Simulation summary

[DFT (r2SCAN)] NiCeGe2 (Cmcm, no. 63): maximum sphere-projected spin moment = 0.88 μB
[DFT (r2SCAN)] AgRu2Ti3 (P4/mmm, no. 123): ωp = 3.79 eV, rms band velocity at the Fermi level = 3.57 ×10⁵ m/s, product of resistivity and mean free path = 13.3 ×10⁻¹⁶ Ω m², ωp,min = 3.17 eV, highest plasma frequency ωp in any direction = 4.07 eV, product of resistivity and electron mean free path along the most favourable axis = 11.6 ×10⁻¹⁶ Ω m²
[DFT (r2SCAN)] Rh2PuSi2 (I4/mmm, no. 139): Bader volume averaged over Pu sites = 19.6 Å^3, Bader volume averaged over Rh sites = 18.0 Å^3, Bader volume averaged over Si sites = 13.7 Å^3
[hybrid DFT (HSE06)] SnNi8Fe2 (C2/m, no. 12): computed electronic band gap = 0.00 eV
[r2SCAN+U] PuDySr2O6 (P21/c, no. 14): number of electrons in occupied 2p states per O atom = 4.9, barycentre of the filled part of the O 2p band referenced to the valence band edge Ev = -1.96 eV
[r2SCAN+rVV10] Rb2SiBrCl5 (I4mm, no. 107): Bader volume averaged over Rb sites = 26.3 Å^3, Bader volume averaged over Si sites = 4.7 Å^3, Bader volume averaged over Br sites = 33.4 Å^3, Bader volume averaged over Cl sites = 29.5 Å^3
[DFT (r2SCAN)] ZnCm2(SO4)2(TeO3)2 (P-1, no. 2): me* (DOS) = 9.2 m_0, conduction band effective density of states Nc at room temperature = 7.1e+20 per cm³, CB1–CB2 separation within the CBM spin channel = 0.03 eV, valence-band hole effective mass = 19 m_0, effective hole mass for density of states calculations = 15 m_0, 300 K effective density of valence-band states NV = 1.5e+21 per cm³
[r2SCAN+rVV10] InCdSbTe (R3m, no. 160): effective mass of electrons in the (001) plane = 0.043 m_0, electron effective mass along c = 0.065 m_0
[DFT (r2SCAN)] Mo5Ag4O17 (P-1, no. 2): energy offset between the first and second valence bands = 0.00 eV
[hybrid DFT (HSE06)] VPaCl6 (C2/m, no. 12): computed electronic band gap = 3.20 eV
[DFT (r2SCAN)] Ru5V2Ge (Pbam, no. 55): ρλ figure of merit along the worst transport axis = 30.8 ×10⁻¹⁶ Ω m²
[DFT (r2SCAN)] Ir2LuBa3O9 (P63/mmc, no. 194): E_form = -2.37 eV per atom
[r2SCAN+rVV10 shifted to the HSE06 gap] AlInSe3 (P61, no. 169): computed optical absorption onset relative to Eg = 0.19 eV, direct absorption edge (α = 10 μm⁻¹) = 3.23 eV, direct optical absorption coefficient α at λ = 589 nm = 0.00 per μm, theoretical maximum power conversion efficiency of a 0.5 μm thick solar cell from direct absorption = 6.8 %
[DFT (r2SCAN)] RhFeZrSc (P4mm, no. 99): λ_dip (reflectance) = 440 nm, reflectance at the dip = 46 %
[DFT (r2SCAN)] ZnSrOSe (Cmc21, no. 36): pressure coefficient of the band gap dE_g/dP = 64.5 meV/GPa, computed dE_g/d ln V = -3.97 eV, computed change in the smallest direct energy gap per unit volumetric strain = -3.97 eV, bulk modulus of elasticity = 61.4 GPa
[DFT (r2SCAN)] Ba2Fe2N3 (Cmce): number of electrons in occupied 5p states per Ba atom = 6.0, normalized first moment of the occupied Ba 5p projected density of states about EF = -13.26 eV, number of electrons in occupied 3d states per Fe atom = 6.3, normalized first moment of the occupied Fe 3d projected density of states about EF = -3.12 eV, number of electrons in occupied 2p states per N atom = 4.4, normalized first moment of the occupied N 2p projected density of states about EF = -3.66 eV
[r2SCAN+U] WCrBaO6 (C2, no. 5): crystal density = 5.95 g/cm^3
[DFT (r2SCAN)] Mn2FeGa (Fm-3m) (remark: metallic, and in good metals electrons carry most of the heat): B/G = 1.83, speed of longitudinal sound waves = 5.06 km s⁻¹, shear wave velocity = 2.85 km s⁻¹, Debye sound velocity vD = 3.17 km s⁻¹, Debye temperature θD = 399 K, minimum phonon thermal conductivity = 1.1 W m-1 K-1
[DFT (r2SCAN)] Rh2SiBi (Pmc21, no. 26): density of electronic states at εF = 0.20 per eV per atom
[r2SCAN+rVV10] C10H16Br6In2P2 (Pm, no. 6): cell volume per atom = 16.1 Å³ per atom [lab value: volume 16.33 Å³/atom (120 K, diffraction)]
[r2SCAN+rVV10] La6Bi3Sb2Se (C2/m): average Bader charge of La = 1.57 e, average Bader charge of Bi = -1.57 e, average Bader charge of Sb = -1.65 e, average Bader charge of Se = -1.43 e
[DFT (r2SCAN)] Y8C3O2 (C2/m, no. 12): ωp = 2.57 eV, rms band velocity at the Fermi level = 3.21 ×10⁵ m/s, product of resistivity and mean free path = 24.5 ×10⁻¹⁶ Ω m², ωp,min = 2.02 eV, highest plasma frequency ωp in any direction = 2.85 eV, product of resistivity and electron mean free path along the most favourable axis = 20.2 ×10⁻¹⁶ Ω m²
[DFT (r2SCAN)] LaAuIn2 (I4/mmm): shear modulus G = 22.4 GPa, Young's modulus = 59.9 GPa, Poisson's ratio ν = 0.34, crystal density = 9.18 g/cm^3, bulk modulus of elasticity = 62.7 GPa, AU = 0.02
[r2SCAN+rVV10] Cs4InAsCl12 (P4/mmm): barycentre of the filled part of the As 4s band referenced to the valence band edge Ev = -10.23 eV, number of electrons in occupied 4p states per As atom = 2.5, number of electrons in occupied 3p states per Cl atom = 5.5, barycentre of the filled part of the Cl 3p band referenced to the valence band edge Ev = -1.60 eV